Computed values

Formula	Symmetry	System	Method	Result	measured
BaCo3Ru4O12	Im-3	-	PBE+U	unit cell dimension a 7.582 angstrom	-
α-strontium disilicide	-	-	PBEsol	unit cell dimension a 6.492 angstrom; density 3.490 g/cm³; avg. NN distance rNN 2.662 angstrom; minimum distance from Sr to any other atom 3.232 angstrom	a = 6.534 Å (polycrystal, powder X-ray diffraction), density = 3.35 g/cm³ (cubic)
wurtzite boron nitride	-	+1.5% (0001) biaxial strain	PBE	unit cell dimension a 2.593 angstrom; lattice parameter c 4.217 angstrom; density 3.358 g/cm³; avg. NN distance rNN 1.581 angstrom; shortest bond length from N to its first coordination sphere 1.581 angstrom; distance from nitrogen to the furthest atom in its first coordination sphere 1.587 angstrom	unstrained BN (wurtzite (B4), P63mc): a = 2.55, c = 4.215 Å (X-ray powder diffraction); unstrained BN (wurtzite, P63mc): density = 3.48 g/cm³ (300 K)
Gd5Ga6Al9	R-3m	-	PBE+U	unit cell dimension a 6.177 angstrom; lattice parameter c 35.89 angstrom	-
ordered NaTa0.5Nb0.5O3	P4/mmm	-	LDA	unit cell dimension a 3.915 angstrom; lattice parameter c 7.830 angstrom; density 5.755 g/cm³; avg. NN distance rNN 2.117 angstrom; shortest bond length from O to its first coordination sphere 1.956 angstrom; distance from oxygen to the furthest atom in its first coordination sphere 1.959 angstrom	-
ZrNiSb	Pnma	-	PBE	unit cell dimension a 6.752 angstrom; length of lattice vector b 4.187 angstrom; lattice parameter c 7.642 angstrom	-
CoNiGeSi	Pmn2_1	-1.2% uniaxial strain parallel to [010]	LDA	unit cell dimension a 3.242 angstrom; length of lattice vector b 5.147 angstrom; lattice parameter c 5.735 angstrom; density 7.578 g/cm³; avg. NN distance rNN 2.261 angstrom; shortest bond length from Ge to its first coordination sphere 2.300 angstrom	-
Ru3Pt	Imm2	-	PBEsol	unit cell dimension a 2.712 angstrom; length of lattice vector b 8.624 angstrom; lattice parameter c 4.694 angstrom; density 15.07 g/cm³; avg. NN distance rNN 2.641 angstrom	-
ordered Ta0.2Nb0.8N	R-3m	-	PBEsol	unit cell dimension a 3.098 angstrom; lattice parameter c 37.90 angstrom; density 9.848 g/cm³; avg. NN distance rNN 2.182 angstrom; shortest bond length from Ta to its first coordination sphere 2.169 angstrom; distance from tantalum to the furthest atom in its first coordination sphere 2.169 angstrom	-
KTiOSe	Pmm2	+0.75% (100) biaxial strain	PBEsol	unit cell dimension a 3.474 angstrom; length of lattice vector b 4.279 angstrom; lattice parameter c 6.280 angstrom; density 3.236 g/cm³; avg. NN distance rNN 2.242 angstrom; shortest bond length from O to its first coordination sphere 1.914 angstrom	-
Ge2VBiS5	P3m1	at 1.5 GPa	rVV10	unit cell dimension a 3.818 angstrom; lattice parameter c 15.06 angstrom; density 4.939 g/cm³; avg. NN distance rNN 2.620 angstrom; shortest bond length from Ge to its first coordination sphere 2.672 angstrom; distance from germanium to the furthest atom in its first coordination sphere 2.762 angstrom	-
NbWSe2Te2	P3m1	-3% biaxial strain in the (0001) plane	rev-vdW-DF2	unit cell dimension a 3.379 angstrom; lattice parameter c 13.71 angstrom; density 8.453 g/cm³; avg. NN distance rNN 2.627 angstrom; shortest bond length from W to its first coordination sphere 2.550 angstrom; distance from tungsten to the furthest atom in its first coordination sphere 2.725 angstrom	-
titanium dioxide-B	-	-1% uniaxial strain parallel to [010]	r²SCAN	unit cell dimension a 12.27 angstrom; length of lattice vector b 3.706 angstrom; lattice parameter c 6.577 angstrom; density 3.713 g/cm³; avg. NN distance rNN 1.852 angstrom; shortest bond length from Ti to its first coordination sphere 1.770 angstrom	TiO2 (C2/m): a = 12.179, b = 3.741, c = 6.525 Å (powder, diffraction, on the paper's own axes); unstrained TiO2 (TiO2(B), monoclinic, C2/m): density = 3.73 g/cm³
Co3NiSi8	R-3m	-3% uniaxial strain parallel to [1-100]	PBE	unit cell dimension a 3.720 angstrom; lattice parameter c 37.57 angstrom; density 4.990 g/cm³; avg. NN distance rNN 2.293 angstrom; shortest bond length from Co to its first coordination sphere 2.279 angstrom; distance from cobalt to the furthest atom in its first coordination sphere 2.341 angstrom	-
β-Si3N4	P63/m	-1.5% biaxial strain in the (0001) plane	PBE	unit cell dimension a 7.549 angstrom; lattice parameter c 2.946 angstrom; density 3.205 g/cm³; avg. NN distance rNN 1.727 angstrom; shortest bond length from Si to its first coordination sphere 1.723 angstrom; distance from silicon to the furthest atom in its first coordination sphere 1.742 angstrom	unstrained Si3N4 (β, P63/m): a = 7.608, c = 2.911 Å, density = 3200 kg/m³
Sr2MnF6	Cmce	-	PBE+U	unit cell dimension a 16.00 angstrom; length of lattice vector b 5.739 angstrom; lattice parameter c 5.737 angstrom	-
Ga3AsSb2	I-4m2	-	PBEsol	unit cell dimension a 4.227 angstrom; lattice parameter c 17.84 angstrom; density 5.499 g/cm³; avg. NN distance rNN 2.565 angstrom; shortest bond length from Ga to its first coordination sphere 2.508 angstrom; distance from gallium to the furthest atom in its first coordination sphere 2.624 angstrom	-
Li8S3O	Pm-3m	-	PBE	unit cell dimension a 5.454 angstrom; density 1.717 g/cm³; avg. NN distance rNN 2.262 angstrom	-
IrPtCo2Cu2	P3m1	+1% uniaxial strain parallel to [0001]	PBEsol	unit cell dimension a 2.620 angstrom; lattice parameter c 25.26 angstrom; density 13.98 g/cm³; avg. NN distance rNN 2.535 angstrom; shortest bond length from Pt to its first coordination sphere 2.620 angstrom; distance from platinum to the furthest atom in its first coordination sphere 2.694 angstrom	-
ordered MoS0.25Se0.25Te1.5	Pm	+1% uniaxial strain parallel to [010]	r2SCAN+D3(BJ)	unit cell dimension a 5.974 angstrom; length of lattice vector b 3.491 angstrom; lattice parameter c 13.71 angstrom; density 7.318 g/cm³; avg. NN distance rNN 2.626 angstrom; shortest bond length from Mo to its first coordination sphere 2.429 angstrom	-
Ni2Cu3	C2/m	-	r²SCAN	unit cell dimension a 8.288 angstrom; length of lattice vector b 2.493 angstrom; lattice parameter c 6.113 angstrom; density 9.302 g/cm³; avg. NN distance rNN 2.463 angstrom; β (conventional cell) 119.5 °	-
Fe3Mn6GeSi2	P-3m1	-2.25% (0001) biaxial strain	PBEsol	unit cell dimension a 3.846 angstrom; lattice parameter c 9.778 angstrom; density 8.299 g/cm³; avg. NN distance rNN 2.362 angstrom; shortest bond length from Mn to its first coordination sphere 2.358 angstrom; distance from manganese to the furthest atom in its first coordination sphere 2.808 angstrom	-
V9Ge2Si	P-4m2	-	PBE	unit cell dimension a 4.746 angstrom; lattice parameter c 14.23 angstrom	-
ZrMoCN	P3m1	-	PBEsol	unit cell dimension a 3.024 angstrom; lattice parameter c 5.733 angstrom; density 7.799 g/cm³; avg. NN distance rNN 2.214 angstrom; shortest bond length from Zr to its first coordination sphere 2.307 angstrom; distance from zirconium to the furthest atom in its first coordination sphere 2.355 angstrom	-